Computed values

| Compound | Space group | Case | Method | Remark | Result | experiment |
|---|---|---|---|---|---|---|
| GaAl2AsSb2 | Cm, #8 | neutral Ga_As, pure-element reservoirs, 30-atom supercell | PET-OMAD-S (machine-learned potential) | - | formation enthalpy 2.04 eV | - |
| silicon | - | - | r²SCAN | - | V/N 20.1 A^3/atom | volume = 20.02 Å³/atom (300 K, diffraction) |
| CdSiN2 | R3m, #160 | (11-20)-oriented surface, film thickness 6.3 Å | PET-MAD-S 1.6+D3(BJ) (machine-learned potential) | - | γ_surf 0.75 J/m^2 | - |
| KScO2 | R-3m | (11-20) surface, 4.8 Å film | PBEsol | - | γ_surf 1.24 J/m^2 | - |
| Rb2Al2As2O7 | Imm2 | N substituting for O (3-fold site), 7.14% N | r²SCAN | doubtful | maximum atom-resolved spin moment 0.564 μB | - |
| ordered Ta0.8Nb0.2C | C2/m, #12 | B_C (next to 6 Ta), 1 out of 15 | PBE | - | average DOS within approximately ±0.4 eV of the Fermi level 0.327 states/eV per atom | - |
| thortveitite-type magnesium pyroarsenate | C2/m, #12 | - | HSE06@PBE | - | theoretical min. direct gap 4.928 eV | - |
| SnSi2Ge3 | Pmn2_1, #31 | (100)-oriented surface, 6.1-Å-thick slab passivated with hydrogen | r²SCAN | - | IP 4.84 eV | - |